Q: What does PET-OMat-S (machine-learned potential) give for BNS2Ti4 [P-3m1] (remark: without LO-TO splitting)?
A: The highest optical phonon frequency at Γ is 608 cm⁻¹.

Task: estimate the DFT (LDA) result for Cr2OSe [P-4m2] (spins alternating (110) planes).
Answer: ρ_calc 5.661 g/cc and ⟨dNN⟩ 2.033 angstrom

Q: What does DFT-PBEsol give for Pb2CdTe3 [P-3m1]?
A: The enthalpy of formation is -0.32 eV atom⁻¹.

Q: What does HSE06@PBE give for Zn4Se2STe [Pm] (+0.75% biaxial strain in the (010) plane)?
A: The theoretical minimum direct band gap is 1.606 eV.

Task: estimate the PBE0 result for ScBa2BiO6 [P4/mmm] (remark: doubtful: the step to a band edge, which was taken from another method's bands, may not hold here).
Answer: theoretical minimum direct band gap 1.003 eV

Q: What does DFT-PBE give for the aluminum hafnium zirconium carbide Al4HfZrC5 [R3m] (+1.5% uniaxial strain along [11-20])?
A: The average DOS within approximately ±0.4 eV of the Fermi level is 0.156 states/eV per atom, the ΔE vs. the undeformed cell is 2.669 meV atom⁻¹ and the σ_uniaxial (tensile > 0) is 4.828 GPa.

Task: estimate the DFT-PBE result for the hafnium tungsten oxide HfWO5 [I4mm].
Answer: volume 19.7 Å3/atom

Task: estimate the DFT-PBE result for GaAl2 [P-3m1].
Answer: enthalpy of formation 0.02 eV atom⁻¹

Task: estimate the PET-MAD-S 1.6 (machine-learned potential) result for CoGeNiSi [P21] (+3% uniaxial strain along [010]).
Answer: ΔE vs. the undeformed cell 4.351 meV atom⁻¹ and σ_uniaxial (tensile > 0) 3.832 GPa

Task: estimate the DFT-PBEsol result for Cd2SeTe [P-4m2].
Answer: energy relative to the Cm phase -2.72 meV atom⁻¹

Task: estimate the DFT (r2SCAN) result for TaCd3 [Pm-3m] (+0.5% biaxial strain in the (001) plane).
Answer: average DOS within approximately ±0.2 eV of the Fermi level 0.354 states/eV per atom, average vF 5.514 10⁵ m/s, ΔE vs. the undeformed cell 0.318 meV atom⁻¹ and average in-plane stress (tensile positive) 0.745 GPa

Q: What does rev-vdW-DF2 give for Bi4GeTe7 [P-3m1]?
A: The volume is 33.3 Å3/atom.

Task: estimate the SevenNet-0 (machine-learned potential) result for WSi2C3 [P3m1].
Answer: volume 11.2 Å3/atom

Q: What does SevenNet-0 (machine-learned potential) give for Na2OSe [P31m]?
A: The lowest optical phonon frequency at Γ (imaginary shown as negative) is 37.57 cm⁻¹.

Task: estimate the DFT-PBE result for the gold aluminum oxide AuAlO3 [C2/c].
Answer: effective mass of electrons 1.14 m₀

Q: What does DFT (LDA) give for the vanadium tin sulfide VSnS4 [Cmmm] (at 1.5 GPa)?
A: The average DOS within approximately ±0.2 eV of the Fermi level is 0.474 states/eV per atom, the spin polarization near the Fermi level is 52.03 % and the maximum spin magnetic moment on a single atom is 0.862 μB.

Q: What does DFT-PBE give for anatase HfO2?
A: The enthalpy of formation is -3.55 eV atom⁻¹.
Measurements on HfO2 (phase not stated) find a formation enthalpy of -3.8469 eV/atom (298 K).

Task: estimate the HSE06@PBE result for intermetallic BaCa2Bi2 [P-3m1].
Answer: theoretical minimum direct band gap 1.914 eV

Q: What does DFT (r2SCAN) give for wurtzite-derived orthorhombic N2SnZn [Pna21]?
A: The theoretical energy gap is 0.53 eV.

Q: What does PET-MAD-S 1.6 (machine-learned potential) give for Cd5S3Se2 [R3m]?
A: The enthalpy of formation is -0.80 eV atom⁻¹.

Q: What does PET-OMat-S (machine-learned potential) give for Cu6ZnBi [Pmm2] (remark: doubtful: it relaxed to a cell whose proportions differ from the given one's by over 8%)?
A: The lowest optical phonon frequency at Γ (imaginary shown as negative) is 65.17 cm⁻¹.

Q: What does MACE-MPA-0 (machine-learned potential) give for SnTiSe4 [I-4]?
A: The incompressibility is 3 GPa.

Q: What does MS2 give for Pt3S2Se4 [R3] (+2% biaxial strain in the (0001) plane)?
A: The theoretical energy gap is 0.00 eV.

Task: estimate the PET-OMat-S (machine-learned potential) result for ZrNbNi2 [Pm].
Answer: lowest optical phonon frequency at Γ (imaginary shown as negative) 135.0 cm⁻¹

Task: estimate the SevenNet-l3i5 (machine-learned potential) result for intermetallic NbMnCo3Cu3 [P-4m2] (remark: without LO-TO splitting).
Answer: highest optical phonon frequency at Γ 242 cm⁻¹

Task: estimate the LCBOP (force field) result for hexagonal diamond (C) (at 2 GPa).
Answer: volume 5.6 Å3/atom
Experiment gives C (P63/mmc) at ambient pressure a volume of 5.56 Å³/atom (diffraction).

Q: What does PET-OMAD-S (machine-learned potential) give for AsGaInN [P3m1]?
A: The enthalpy of formation is 0.16 eV atom⁻¹.

Task: estimate the DFT-PBEsol result for the tungsten molybdenum nitride WMoN2 [Imm2] (+0.8% biaxial strain in the (010) plane).
Answer: average DOS within approximately ±0.2 eV of the Fermi level 0.419 states/eV per atom, ΔE vs. the undeformed cell 2.738 meV atom⁻¹ and average in-plane stress (tensile positive) 5.713 GPa

Q: What does PW91 give for the molybdenum nitride MoN [P63/mmc] (+2% biaxial strain in the (0001) plane)?
A: The average DOS within approximately ±0.2 eV of the Fermi level is 0.390 states/eV per atom.

Q: What does PET-OMAD-S+D3(BJ) (machine-learned potential) give for BiClTe [P63mc]?
A: The volume is 30.2 Å3/atom.

Task: estimate the HSEsol result for a freestanding sheet of Ge2SSe3 (on the lattice of Sn2SSe3).
Answer: theoretical energy gap 0.80 eV

Q: What does DFT (r2SCAN) give for the strontium tantalum lead oxide Sr2TaPbO6 [P4/mmm] (at 5 GPa)?
A: The average DOS within approximately ±0.2 eV of the Fermi level is 0.049 states/eV per atom.